According to BEEF-vdW, SrTbAl4 (space group R-3m) has a formation enthalpy of -0.4 eV/atom. At the r²SCAN+rVV10 level, Hg2InLiTe4 (space group I-42m) shows a formation enthalpy of -0.5 eV/atom. At the r²SCAN+rVV10 level, Ag4BaS3 (space group P1) shows a formation enthalpy of -0.7 eV/atom. According to r2SCAN, N8Ti5Zr2 (space group C2/m) has a formation enthalpy of -1.8 eV/atom. According to r2SCAN, C40 MoSi2 has a formation enthalpy of -0.4 eV/atom. As measured, MoSi2 (I4/mmm) has a formation enthalpy of -132 kJ/mol (298 K, Knudsen effusion). At the r²SCAN+U level, spinel Mn3NiO8 (space group P4332) shows a formation enthalpy of -1.5 eV/atom. At the vdW-DF-cx level, AgS4Ti2 (space group P3m1) shows a formation enthalpy of -1.1 eV/atom. According to r²SCAN+rVV10, As3V2Zr3 (space group P4/nmm) has a formation enthalpy of -1.1 eV/atom.